Calculated properties

compound & space group & expt. & functional & energy of formation [eV per atom] \\
\hline
FeKI$_{4}$ & P4/nbm, tetragonal & - & r2SCAN+rVV10 & -0.76 \\
Li8VO6 & R-3 & - & r²SCAN & -2.17 \\
beta′-molybdenum(VI) oxide & P2$_{1}$/c, monoclinic & MoO3 (Pnma): formation enthalpy -770 kJ/mol (298 K) & r2SCAN+U & -1.90 \\
cubic Na3Sb & Fm-3m & Na3Sb (P63/mmc): formation enthalpy -200 kJ/mol (298 K, thermochemical tables) & r2SCAN+rVV10 & -0.55 \\
Mn$_{3}$As$_{2}$ & F$\bar{4}$3m, cubic & - & r²SCAN & -0.36 \\
Lu$_{2}$B$_{4}$O$_{12}$C$_{2}$ & C2, monoclinic & - & r²SCAN & -2.52 \\
Au$_{3}$W$_{2}$Nb$_{4}$Ta$_{6}$ & Cmmm, orthorhombic & - & r²SCAN & -0.02 \\
CoBaN & P4$_{2}$/mmc, tetragonal & - & r²SCAN & -0.46 \\